Ta₂WTiC₄ (Cmmm) by r²SCAN => lattice constant a 6.235 Å, b 8.799 Å, cell parameter along the c axis 3.114 Å, mass density 12.47 g/cm3, average nearest-neighbor distance ⟨d_NN⟩ 2.196 Å
gahnite (ZnAl₂O₄), ε_[111] = -2.25%, uniaxial by r²SCAN => lattice constant a 8.047 Å, mass density 4.677 g/cm3, average nearest-neighbor distance ⟨d_NN⟩ 1.906 Å, shortest Zn–neighbor distance in the first coordination shell 1.925 Å, distance from zinc to the furthest atom in its first coordination sphere 1.942 Å, average lateral strain 0.510 %; vs lab value: unstrained ZnAl2O4 (gahnite, spinel, Fd-3m): a = 8.085 Å (299 K, X-ray diffraction); unstrained ZnAl2O4 (spinel, Fd-3m): density = 4.58 g/cm³ (specific gravity)
RbSc₂Cl₇ (Cmmm) by r²SCAN => lattice constant a 8.074 Å, b 13.12 Å, cell parameter along the c axis 4.990 Å, mass density 2.660 g/cm3, average nearest-neighbor distance ⟨d_NN⟩ 2.647 Å, shortest Rb–neighbor distance in the first coordination shell 3.466 Å
Ca₂PdAu (Immm) by r²SCAN => lattice constant a 5.020 Å, b 5.033 Å, cell parameter along the c axis 7.140 Å, mass density 7.061 g/cm3, average nearest-neighbor distance ⟨d_NN⟩ 3.080 Å, mean interatomic distance between palladium and its 8 nearest neighbouring atoms 3.083 Å
TaRhNiCu (I-4m2) by r²SCAN => lattice constant a 3.812 Å, cell parameter along the c axis 7.296 Å, mass density 12.72 g/cm3, average nearest-neighbor distance ⟨d_NN⟩ 2.638 Å
BaPb₂V₆O₁₈ (C2) by HSE => lattice constant a 8.329 Å, b 12.70 Å, cell parameter along the c axis 7.852 Å, mass density 4.579 g/cm3, average nearest-neighbor distance ⟨d_NN⟩ 1.768 Å, lattice angle β of the conventional cell 90.44 degrees
ScGeSbTe₄ (R3m), +1.5% (0001) biaxial strain by r²SCAN+rVV10 => lattice constant a 4.235 Å, cell parameter along the c axis 41.30 Å, mass density 5.823 g/cm3, average nearest-neighbor distance ⟨d_NN⟩ 2.910 Å, shortest Ge–neighbor distance in the first coordination shell 2.827 Å, distance from germanium to the furthest atom in its first coordination sphere 2.827 Å
MgPb₂SSe₂ (P3̄m1) by r²SCAN => lattice constant a 4.139 Å, cell parameter along the c axis 10.31 Å, mass density 6.824 g/cm3, average nearest-neighbor distance ⟨d_NN⟩ 2.883 Å
MnFe₂Al₃ (P4/mmm), 8 GPa by GGA-PBEsol => lattice constant a 2.811 Å, cell parameter along the c axis 8.627 Å, mass density 6.030 g/cm3, average nearest-neighbor distance ⟨d_NN⟩ 2.431 Å, shortest Mn–neighbor distance in the first coordination shell 2.519 Å, distance from manganese to the furthest atom in its first coordination sphere 2.908 Å
Ag₄BrCl₃ (Amm2) by GGA-PBEsol => lattice constant a 4.308 Å, b 9.924 Å, cell parameter along the c axis 10.30 Å, mass density 4.660 g/cm3, average nearest-neighbor distance ⟨d_NN⟩ 2.536 Å
La2CCl (R-3m) by r²SCAN => lattice constant a 3.867 Å, cell parameter along the c axis 21.94 Å, mass density 5.702 g/cm3, average nearest-neighbor distance ⟨d_NN⟩ 2.775 Å; vs lab value: a = 3.878, c = 21.691 Å (diffraction)
LaNi2P2 (I4/mmm), at 6 GPa by r²SCAN => lattice constant a 3.953 Å, cell parameter along the c axis 9.442 Å, mass density 7.165 g/cm3, average nearest-neighbor distance ⟨d_NN⟩ 2.431 Å, ⟨d_NN⟩ (Ni site, 4-fold coordination) 2.274 Å; vs lab value: LaNi2P2 (I4/mmm) at ambient pressure: a = 4.007, c = 9.632 Å (295 K, X-ray diffraction)
NbVO5 (Pnma) by GGA-PBEsol => lattice constant a 11.90 Å, b 5.551 Å, cell parameter along the c axis 6.981 Å, mass density 3.225 g/cm3, average nearest-neighbor distance ⟨d_NN⟩ 1.758 Å
GaAl₃As₂Sb₂ (P3m1) by r²SCAN => lattice constant a 4.179 Å, cell parameter along the c axis 13.79 Å, mass density 4.331 g/cm3, average nearest-neighbor distance ⟨d_NN⟩ 2.522 Å, shortest Al–neighbor distance in the first coordination shell 2.472 Å, distance from aluminum to the furthest atom in its first coordination sphere 2.669 Å
Mg₃Cd₂HgS₆ (P3m1) by r²SCAN => lattice constant a 4.100 Å, cell parameter along the c axis 19.91 Å, mass density 3.958 g/cm3, average nearest-neighbor distance ⟨d_NN⟩ 2.484 Å
Ca₂Au (Cmce), ε_[100] = +0.5%, uniaxial by r²SCAN => lattice constant a 4.458 Å, b 7.037 Å, cell parameter along the c axis 13.01 Å, mass density 4.509 g/cm3, average nearest-neighbor distance ⟨d_NN⟩ 2.922 Å, shortest Ca–neighbor distance in the first coordination shell 2.922 Å
ZrTiAgCu (P4mm) by r²SCAN => lattice constant a 3.263 Å, cell parameter along the c axis 6.421 Å, mass density 7.542 g/cm3, average nearest-neighbor distance ⟨d_NN⟩ 2.744 Å, mean interatomic distance between titanium and its 14 nearest neighbouring atoms 2.993 Å, mean interatomic distance between zirconium and its 14 nearest neighbouring atoms 3.073 Å
B-Ta2O5 (C2/c), -1.5% biaxial strain in the (001) plane by r²SCAN => lattice constant a 12.63 Å, b 4.794 Å, cell parameter along the c axis 5.599 Å, mass density 8.915 g/cm3, average nearest-neighbor distance ⟨d_NN⟩ 1.883 Å, shortest O–neighbor distance in the first coordination shell 1.833 Å; vs lab value: Ta2O5 (C2/c): a = 12.785, b = 4.854, c = 5.528 Å (X-ray powder diffraction, on the paper's own axes); unstrained Ta2O5 (phase not stated): density = 8.2 g/cm³ (printed as specific gravity)
Li2TaNbO6 (Amm2), +0.5% biaxial strain in the (001) plane by r²SCAN => lattice constant a 5.674 Å, b 6.594 Å, cell parameter along the c axis 7.493 Å, mass density 4.545 g/cm3, average nearest-neighbor distance ⟨d_NN⟩ 1.895 Å, shortest Ta–neighbor distance in the first coordination shell 1.785 Å
PbCd₂ZnSe₄ (Pm) by HSE => lattice constant a 7.437 Å, b 4.263 Å, cell parameter along the c axis 7.363 Å, mass density 5.824 g/cm3, average nearest-neighbor distance ⟨d_NN⟩ 2.595 Å, lattice angle β of the conventional cell 96.58 degrees
MgInGaO4 (R3m), -3% biaxial strain in the (0001) plane by r²SCAN => lattice constant a 3.242 Å, cell parameter along the c axis 26.02 Å, mass density 5.739 g/cm3, average nearest-neighbor distance ⟨d_NN⟩ 1.964 Å, shortest O–neighbor distance in the first coordination shell 1.873 Å, distance from oxygen to the furthest atom in its first coordination sphere 2.171 Å
LaFBr₂ (P6₃/mmc), ε_[112̄0] = -1.5%, uniaxial by HSE06+D3 => lattice constant a 4.212 Å, cell parameter along the c axis 14.36 Å, mass density 4.837 g/cm3, average nearest-neighbor distance ⟨d_NN⟩ 2.754 Å, shortest F–neighbor distance in the first coordination shell 2.407 Å, distance from fluorine to the furthest atom in its first coordination sphere 2.441 Å
MnNiTe₄ (P2/m) by r²SCAN+rVV10 => lattice constant a 5.580 Å, b 3.888 Å, cell parameter along the c axis 6.768 Å, mass density 7.058 g/cm3, average nearest-neighbor distance ⟨d_NN⟩ 2.617 Å, mean interatomic distance between manganese and its 6 nearest neighbouring atoms 2.705 Å
NiSnO3 (R3c) by r²SCAN (remark: not the ground state) => lattice constant a 5.218 Å, cell parameter along the c axis 13.97 Å, mass density 6.818 g/cm3, average nearest-neighbor distance ⟨d_NN⟩ 2.034 Å
MgSnF6 (Fm-3m), at 8 GPa by r²SCAN => lattice constant a 7.671 Å, mass density 3.781 g/cm3, average nearest-neighbor distance ⟨d_NN⟩ 1.906 Å, shortest Mg–neighbor distance in the first coordination shell 1.902 Å, distance from magnesium to the furthest atom in its first coordination sphere 1.902 Å, ΔV/V -7.664 %
ZrTiAs₂ (P6₃mc) by r²SCAN => lattice constant a 3.741 Å, cell parameter along the c axis 12.46 Å, mass density 6.354 g/cm3, average nearest-neighbor distance ⟨d_NN⟩ 2.607 Å
Pb₂GeSn (P3m1), -0.8% (0001) biaxial strain by r²SCAN => lattice constant a 4.578 Å, cell parameter along the c axis 15.36 Å, mass density 7.218 g/cm3, average nearest-neighbor distance ⟨d_NN⟩ 2.784 Å, shortest Sn–neighbor distance in the first coordination shell 2.804 Å, distance from tin to the furthest atom in its first coordination sphere 2.878 Å
RaGa₂H₆ (R3m) by r²SCAN+D3(BJ) => lattice constant a 5.386 Å, cell parameter along the c axis 18.10 Å, mass density 4.069 g/cm3, average nearest-neighbor distance ⟨d_NN⟩ 1.763 Å
VCrIr₃Mn₃ (P6̄m2), ε_[112̄0] = -1%, uniaxial by GGA-PBEsol => lattice constant a 5.246 Å, cell parameter along the c axis 4.125 Å, mass density 14.36 g/cm3, average nearest-neighbor distance ⟨d_NN⟩ 2.529 Å, shortest Cr–neighbor distance in the first coordination shell 2.515 Å, distance from chromium to the furthest atom in its first coordination sphere 2.624 Å
Sn3Pb3S2Se4 (C2), +0.5% biaxial strain in the (010) plane by r²SCAN => lattice constant a 7.425 Å, b 12.93 Å, cell parameter along the c axis 7.422 Å, mass density 6.718 g/cm3, average nearest-neighbor distance ⟨d_NN⟩ 2.869 Å, shortest S–neighbor distance in the first coordination shell 2.737 Å
Mn₂CoGa (F4̄3m), +0.8% (111) biaxial strain by r²SCAN => lattice constant a 5.916 Å, mass density 7.652 g/cm3, average nearest-neighbor distance ⟨d_NN⟩ 2.535 Å, shortest Mn–neighbor distance in the first coordination shell 2.531 Å, distance from manganese to the furthest atom in its first coordination sphere 2.572 Å, strain perpendicular to the (111) plane -0.448 %; vs lab value: unstrained Mn2CoGa (F-43m): a = 5.869 Å (295 K, powder X-ray diffraction)
In₄Al₂PSb₅ (P3m1), +1.5% (0001) biaxial strain by r²SCAN => lattice constant a 4.518 Å, cell parameter along the c axis 21.95 Å, mass density 4.934 g/cm3, average nearest-neighbor distance ⟨d_NN⟩ 2.719 Å, shortest In–neighbor distance in the first coordination shell 2.576 Å, distance from indium to the furthest atom in its first coordination sphere 2.847 Å